Computed values

Compound	Symmetry	Case	Functional	Result	experiment
Co4PtNi	P6/mmm	at 12 GPa	r2SCAN meta-GGA	unit cell dimension a 3.974 Å; unit-cell edge length c 4.912 Å; crystallographic density D_x 12.10 g/cm3; mean distance to the closest neighbouring atom 2.348 Å; shortest Co nearest-neighbour distance 2.294 Å; maximum distance from Co to its first-shell neighbors 2.627 Å	-
AgInSTe	I212121	-	r2SCAN meta-GGA	unit cell dimension a 6.080 Å; lattice parameter b 6.331 Å; unit-cell edge length c 12.03 Å; crystallographic density D_x 5.483 g/cm3; mean distance to the closest neighbouring atom 2.600 Å	-
TiNb2Mn3	P4/mmm	-	r2SCAN meta-GGA	unit cell dimension a 3.029 Å; unit-cell edge length c 9.058 Å; crystallographic density D_x 7.962 g/cm3; mean distance to the closest neighbouring atom 2.614 Å	-
magnesium metavanadate (MgV2O6)	C2/m	-	HSE06 hybrid DFT	unit cell dimension a 9.934 Å; lattice parameter b 3.494 Å; unit-cell edge length c 6.938 Å; crystallographic density D_x 3.098 g/cm3; mean distance to the closest neighbouring atom 1.722 Å; β (conventional cell) 98.55 °	a = 9.279, b = 3.502, c = 6.731 Å (powder, X-ray diffraction, on the paper's own axes)